Calculated properties

hybrid DFT (HSE06) run on MgPbSnS3 (P3m1) finished: calculated E_gap = 0.56 eV
MACE-MPA-0 (machine-learned potential) run on hexagonal Pd5Pt (P-62m), on the lattice of Pd5Ni finished: G_Hill = 57.66 GPa, VRH Young's modulus = 158.1 GPa, c11 = 279.9 GPa, c12 = 183.7 GPa, c13 = 141.5 GPa, c33 = 347.9 GPa
DFT-PBEsol run on La2P (I4/mmm), -2.25% biaxial strain in the (001) plane finished: density of states within about 0.2 eV of the Fermi energy = 1.202 states/eV per atom, E(ε) − E(0) = 11.09 meV per atom, average in-plane stress (tensile positive) = -3.116 GPa
OFR2 run on tetragonal Al4Bi2SSe (I-4m2) finished: density of states within about 0.2 eV of the Fermi energy = 0.282 states/eV per atom
DFT (r2SCAN) run on orthorhombic BaNb6O16 (Amm2) finished: mean atomic volume = 13.2 Å^3/atom
MACE-MPA-0 (machine-learned potential) run on trigonal Al2Hf2Ni3Rh (P3m1) finished: mean atomic volume = 15.0 Å^3/atom
DFT (r2SCAN) run on hexagonal BaCu2Rh3 (P6/mmm) finished: mean atomic volume = 17.3 Å^3/atom
optPBE-vdW run on Al4P2AsSb (P3m1) finished: bulk modulus K = 66 GPa
PET-MAD-S 1.6 (machine-learned potential) run on Zn3CdGa2N2O4 (P1), -0.75% uniaxial strain along [100] finished: E(ε) − E(0) = 0.436 meV per atom, longitudinal stress in uniaxial tension (+) or compression (−) = -1.485 GPa
DFT (LDA) run on monoclinic Au2Cs2S5Se (C2) (remark: doubtful: it includes the strain energy of another functional's geometry) finished: formation energy per atom = -0.50 eV atom⁻¹
DFT-PBEsol run on monoclinic ClHNiO (Cm), spins parallel finished: largest local magnetic moment (spin contribution) = 1.502 μB
MACE-MPA-0 (machine-learned potential) run on rhombohedral In2Mg3Ni2 (R-3m) finished: lowest zone-centre optic mode frequency (negative when imaginary) = 71.64 cm-1
DFT (r2SCAN) run on tetragonal GaPtSc2 (P4/mmm), on the lattice of Sc2CoGa finished: average nearest-neighbor distance ⟨d_NN⟩ = 2.810 Å, avg. NN distance at the Pt site (8 neighbors) = 2.796 Å
DFT (r2SCAN) run on tetragonal RuZn2Zr3 (I4/mmm), I4/mmm order with 67% unlike pairs finished: mean atomic volume = 18.1 Å^3/atom
DFT (r2SCAN) run on orthorhombic CoLaMnP2 (F222) finished: density of states within about 0.4 eV of the Fermi energy = 0.636 states/eV per atom
HSE06+BSE run on cubic perovskite KNbO3, +2% uniaxial strain along [001] finished: median energy of optical transitions = 5.177 eV
HSE06+D3(BJ) run on hexagonal HI2Lu (P63/mmc), on the lattice of LaHI2 finished: calculated smallest direct gap = 3.498 eV
DFT-PBEsol run on tetragonal AlAuMn2 (P4/mmm), on the lattice of Mn2AlZn (remark: doubtful) finished: magnetocrystalline anisotropy K per atom (K > 0 for an easy axis) = 1.844 meV per atom, magneto-crystalline anisotropy energy (MAE) per volume (positive values favour an easy axis) = 23.58 MJ/m³
rVV10 run on rhombohedral AsBiS3 (R3m) finished: mean atomic volume = 23.9 Å^3/atom
DFT-PBEsol run on monoclinic Ba2LaO6Ta (C2/m) finished: formation energy per atom = -3.21 eV atom⁻¹
DFT (r2SCAN) run on Ta5W2 (C2/m) finished: θ_D^el = 280.7 K
hybrid DFT (HSE06) run on triclinic Ag3C4CuN4S4 (P1) finished: calculated E_gap = 3.33 eV
DFT-PBEsol run on cubic ClCu (F-43m), on the lattice of CuBr finished: ν_H = 0.242, longitudinal wave velocity of the polycrystalline aggregate = 3.414 km s⁻¹, shear sound speed (polycrystalline) = 1.992 km s⁻¹, θ_D^el = 234.4 K; vs experiment: unstrained ClCu (sphalerite, F-43m): Debye temperature = 240 K (300 K); unstrained ClCu (zincblende, F-43m): Poisson's ratio = 0.396 (Hill average from single-crystal stiffnesses, ultrasonic pulse), longitudinal speed of sound = 3.512 km/s (Hill average from single-crystal stiffnesses, ultrasonic pulse), transverse speed of sound = 1.456 km/s (Hill average from single-crystal stiffnesses, ultrasonic pulse)
PBEsol+D3(BJ) run on C7H4F2Se (P21/m) (remark: doubtful: it includes the strain energy of another functional's geometry) finished: formation energy per atom = -0.06 eV atom⁻¹
r2SCAN+rVV10 run on trigonal Cl6Re (P-31m) finished: density of states within about 0.2 eV of the Fermi energy = 0.488 states/eV per atom, spin polarization near E_F = 99.74 %, largest local magnetic moment (spin contribution) = 0.933 μB
DFT (r2SCAN) run on rhombohedral AsAuKLi (R3m), on the lattice of KLiTlAs finished: average nearest-neighbor distance ⟨d_NN⟩ = 2.762 Å, avg. NN distance at the Au site (6 neighbors) = 2.590 Å
DFT (LDA) run on monoclinic C2H6Zn (P21/c) finished: electron band mass = 0.62 m₀
hybrid DFT (HSE06) run on trigonal GeS7Sb4 (P-3m1) finished: electron band mass = 0.22 m₀
mBEEF run on trigonal AgScSe2 (P-3m1), +2.25% biaxial strain in the (10-10) plane finished: hole effective mass m_h* harmonically averaged over directions = 0.310 m₀, E(ε) − E(0) = -2.548 meV per atom, average in-plane stress (tensile positive) = -0.508 GPa
DFT (LDA) run on UPSe (P4/nmm), +0.8% uniaxial strain along [001] finished: magnetization M = 0.65 μB/atom; vs experiment: unstrained UPSe (I4/mmm): saturation moment per atom = 0.3433 μB (5 K, spontaneous moment from easy-axis magnetisation)
PET-MAD-S 1.6 (machine-learned potential) run on Al2O4Zn spinel, +2.4% biaxial strain in the (111) plane finished: E(ε) − E(0) = 14.00 meV per atom, average in-plane stress (tensile positive) = 9.621 GPa
r2SCAN+SOC run on tetragonal HfN5Ti4 (I4/mmm) finished: density of states within about 0.2 eV of the Fermi energy = 0.411 states/eV per atom